Computed values

## Fe5Pt4Ni (Pmmm), (110) surface, 6.5 Å film
r2SCAN meta-GGA results
density of states within about 0.2 eV of the Fermi energy: 0.700 states/eV per atom
spin polarization P close to the Fermi level: -51.32 %
largest local magnetic moment (spin contribution): 3.273 μB

## Cu6BiSbSe8 (Amm2)
DFT (PBEsol) results
ΔEf: -0.1 eV atom⁻¹

## Cu2Al2SeTe3 (Cm)
MACE-MPA-0 (machine-learned potential) results
θD from elastic constants: 228.3 K

## fluorite-type PtAl2 (Fm-3m), (311) facet, thickness t = 7.1 Å
r2SCAN+SOC results
remark: doubtful: it includes the strain energy of another functional's geometry
surface energy: 1.9 J/m2

## Rb2AgPS4 (P-1), (100) facet, thickness t = 11.5 Å
HSE06 hybrid DFT results
computed band-gap energy: 3.4 eV
measured: bulk Rb2AgPS4 (P-1): band gap 2.6 eV (298 K, diffuse reflectance)

## Y2GeMoO8 (I-4)
r2SCAN+D3(BJ) results
mean high-frequency relative permittivity: 4.374
directionally averaged long-wavelength refractive index: 2.091

## SnSiGe2 (Pmc21), (010) surface, 7.1 Å film, hydrogen-capped
DFT (PBEsol) results
conduction band minimum below the vacuum level: 3.8 eV

## La3Co3Bi (P63/m)
r2SCAN meta-GGA results
cell volume per atom: 26 Å³/atom

## Ni5GeS2 (I4/mmm), sheet, 1 monolayer
HISS results
computed band-gap energy: 0.0 eV

## Pd4Ge4Se3S (P1)
PET-OMat-S (machine-learned potential) results
cell volume per atom: 19 Å³/atom

## 2H-WS2, Ba_{W}, 1 of 8 replaced
DD-RSH-CAM results
remark: doubtful: the moment doesn't fit the electron count, so bands are partly filled on this k-mesh
net spin magnetization integrated over the cell: 3.5 μB
largest local magnetic moment (spin contribution): 0.520 μB

## CaPt3PdB (P6/mmm)
r2SCAN+SOC results
density of states within about 0.4 eV of the Fermi energy: 0.429 states/eV per atom

## TiCo2NiSi2 (Pmn21), neutral V_{Co} (4-fold site), 24-atom supercell, referenced to the pure elements
TM results
remark: doubtful: it includes the strain energy of another functional's geometry
formation energy E_f: 1.6 eV

## InAl4N4As (I-4)
DFT (PBEsol) results
hole eff. mass (directional harmonic avg.): 1.877 m_0

## Fe2P2O7 (C2/m), (010) facet, thickness t = 8.0 Å
r2SCAN meta-GGA results
net spin moment: 0.7 μB per atom

## MgLaPd2Zn (I-4m2), neutral Zn_{Pd}, 25-atom supercell
HSE06 hybrid DFT results
density of states within about 0.4 eV of the Fermi energy: 0.438 states/eV per atom

## Ti3IrRh2 (P4/mmm), substitutional vanadium impurity at the titanium site (next to 8 Rh and 4 Ti), 1 of 12 replaced
v2-sregTM results
remark: doubtful
net spin magnetization integrated over the cell: 1.688 μB

## Pd5Cu4 (I4/mmm), neutral O_{i}, Cu-rich environment, 27 atoms per supercell
BEEF-vdW results
remark: doubtful: it includes the strain energy of another functional's geometry
formation energy E_f: 0.8 eV

## NbRh8 (I4/mmm)
HSE06 hybrid DFT results
computed band-gap energy: 0.0 eV

## BeHg5Te6 (Cm), (010) surface, 13.5 Å film
SCAN results
conduction band minimum below the vacuum level: 4.4 eV

## In2Sn2BiSb (Pm)
rVV10 results
density of states within about 0.4 eV of the Fermi energy: 0.441 states/eV per atom

## HfSnS2Te2 (P2/m), sheet, 1 monolayer
r2SCAN+D3(BJ) results
average nearest-neighbour interatomic distance: 2.661 Å
height difference Δz between the highest and lowest atoms: 3.769 Å
unit-cell parameter a: 3.762 Å
lattice parameter b: 6.722 Å

## LaPdRh3Hg (R3m)
revTPSS results
cell volume per atom: 18 Å³/atom

## Co8MnAl3Ga4 (Pm-3m)
r2SCAN meta-GGA results
cell volume per atom: 11 Å³/atom